Calculated properties

According to GGA-PBE, Li1 Na3 (Fm-3m, #225) has a volume of 32.3 Å³ per atom.
According to GGA-PBE, zinc-blende InP (uniaxial strain ε = +2.4% along [111]) has a volume of 26.8 Å³ per atom. Experiment gives unstrained InP (F-43m) a volume of 25.41 Å³/atom (diffraction).
At the PBE+D3(BJ) level, Al2 N1 P1 (R3m, #160) ((0001) plane strained biaxially by -1.6%) shows a volume of 14.5 Å³ per atom.
According to rigid-ion Morse (force field), MgAl2O4 spinel (Fd-3m) has a volume of 9.4 Å³ per atom. In the lab, MgAl2O4 (Fd-3m) shows a volume of 9.45 Å³/atom (diffraction).
According to GGA-PBEsol, La1 Zn3 (Pm-3m, #221) has a volume of 21.0 Å³ per atom.
At the RPBE level, β-brass (CuZn) (Pm-3m, #221) (8 GPa) shows a volume of 12.7 Å³ per atom. In experiments on CuZn (Pm-3m) at ambient pressure, the volume is 12.77 Å³/atom (diffraction).
At the SevenNet-0 (machine-learned potential) level, hexagonal WN (P-6m2, #187) shows a volume of 10.4 Å³ per atom. Measurements on it find a volume of 10.23 Å³/atom (diffraction).
According to PET-OMAD-S (machine-learned potential), In3 Rh1 (Pm-3m, #221) has a volume of 19.3 Å³ per atom.
According to PET-OMAD-S (machine-learned potential), Cu1 Rh1 (P4/mmm, #123) has a volume of 12.5 Å³ per atom.
According to r²SCAN, Mo1 N1 Si1 W1 (Pmm2, #25) has a volume of 12.8 Å³ per atom.
According to GGA-PBEsol, rock-salt RbBr has a volume of 40.1 Å³ per atom. In experiments on it, the volume is 40.65 Å³/atom (diffraction).
According to GGA-PBEsol, Fe1 Re1 Ti2 (P4/mmm, #123) has a volume of 13.7 Å³ per atom.
At the GGA-PBEsol level, Ga1 In2 N4 Sc1 (I-4m2, #119) shows a volume of 11.5 Å³ per atom.
At the r²SCAN level, Al1 C1 Ti3 (Pm-3m, #221) ((001) plane strained biaxially by -0.75%) shows a volume of 14.3 Å³ per atom.
At the GGA-PBEsol level, Heusler ScCu2Ga (Fm-3m) shows a volume of 14.2 Å³ per atom. In experiments on it, the volume is 14.59 Å³/atom (diffraction).
At the SevenNet-l3i5 (machine-learned potential) level, In1 N3 Sc2 (I-4m2, #119) shows a volume of 15.1 Å³ per atom.
According to GGA-PBE, Zr3NbN4 (Pm-3m) has a volume of 11.8 Å³ per atom.
According to rSCAN, half-Heusler ScNiSb (F-43m, #216) has a volume of 18.7 Å³ per atom.
At the r²SCAN level, TaGa3 (I4/mmm) (-1.2% biaxial strain in the (001) plane) shows a volume of 15.3 Å³ per atom. As measured, unstrained TaGa3 (I4/mmm) has a volume of 16.05 Å³/atom (diffraction).
At the PET-OMAD-S (machine-learned potential) level, β-HGaO2 shows a volume of 7.9 Å³ per atom. Experimentally, HGaO2 (Pnma) has a volume of 8.19 Å³/atom (diffraction).
At the LAK level, pyrite-type MgTe2 (Pa-3) shows a volume of 30.9 Å³ per atom. As measured, it has a volume of 28.89 Å³/atom (diffraction).
At the MACE-MPA-0 (machine-learned potential) level, Al1 In1 N1 Sb1 (R3m, #160) shows a volume of 22.0 Å³ per atom.
According to r2SCAN+rVV10, Nowotny–Juza LiZnAs has a volume of 17.0 Å³ per atom.
At the SevenNet-l3i5 (machine-learned potential) level, purple plague (AuAl2) ((001) plane strained biaxially by +1%) shows a volume of 18.7 Å³ per atom. Measurements on unstrained AuAl2 (Fm-3m) find a volume of 18.00 Å³/atom (diffraction).